First-principles data

orthorhombic InMg5Ba6 (Immm, no. 71) was studied in r2SCAN, where its modulus of elasticity in shear equals 11.7 GPa, its Young's modulus E equals 28.8 GPa, its Poisson ratio equals 0.23, its theoretical density equals 3.56 g/cm^3, its B equals 17.8 GPa and its universal anisotropy index A^U equals 1.9. Sr3Fe2O4Cl2 (I4/mmm) was studied in r2SCAN+U, where its modulus of elasticity in shear equals 43.8 GPa, its Young's modulus E equals 110 GPa, its Poisson ratio equals 0.26, its theoretical density equals 4.62 g/cm^3, its B equals 66.5 GPa and its universal anisotropy index A^U equals 1.2. Within r2SCAN, Sr2RuO4 (I41/acd) is found to have a modulus of elasticity in shear of 64.8 GPa, a Young's modulus E of 169 GPa, a Poisson ratio of 0.31, a theoretical density of 5.88 g/cm^3, a B of 145 GPa and a universal anisotropy index A^U of 0.45. As measured, Sr2RuO4 (I4/mmm) has a shear modulus of 66.79 GPa (single crystal, 295 K). As measured, Sr2RuO4 (K2NiF4 type, I4/mmm) has a density of 5.911 g/cm³. Mg3Zr2 (R-3m) was studied in r2SCAN, where its modulus of elasticity in shear equals 18.0 GPa, its Young's modulus E equals 48.7 GPa, its Poisson ratio equals 0.35, its theoretical density equals 3.64 g/cm^3, its B equals 54.8 GPa and its universal anisotropy index A^U equals 41. Within r2SCAN, tetragonal Au6PtMg (I4/mmm, no. 139) is found to have a modulus of elasticity in shear of 27.8 GPa, a Young's modulus E of 78.6 GPa, a Poisson ratio of 0.41, a theoretical density of 17 g/cm^3, a B of 147 GPa and a universal anisotropy index A^U of 0.41. Within r2SCAN, Nb2Co2AlBi (I-42d) is found to have a modulus of elasticity in shear of 84.6 GPa, a Young's modulus E of 216 GPa, a Poisson ratio of 0.27, a theoretical density of 8.75 g/cm^3, a B of 159 GPa and a universal anisotropy index A^U of 0.15. cubic SnRuFeHf (F-43m, no. 216) was studied in r2SCAN, where its modulus of elasticity in shear equals 109 GPa, its Young's modulus E equals 271 GPa, its Poisson ratio equals 0.24, its theoretical density equals 12 g/cm^3, its B equals 176 GPa and its universal anisotropy index A^U equals 0.01. Within r2SCAN, orthorhombic Ga3Zn (Cmmm, no. 65) is found to have a modulus of elasticity in shear of 7.1 GPa, a Young's modulus E of 20.6 GPa, a Poisson ratio of 0.45, a theoretical density of 6.76 g/cm^3, a B of 63.7 GPa and a universal anisotropy index A^U of 0.32.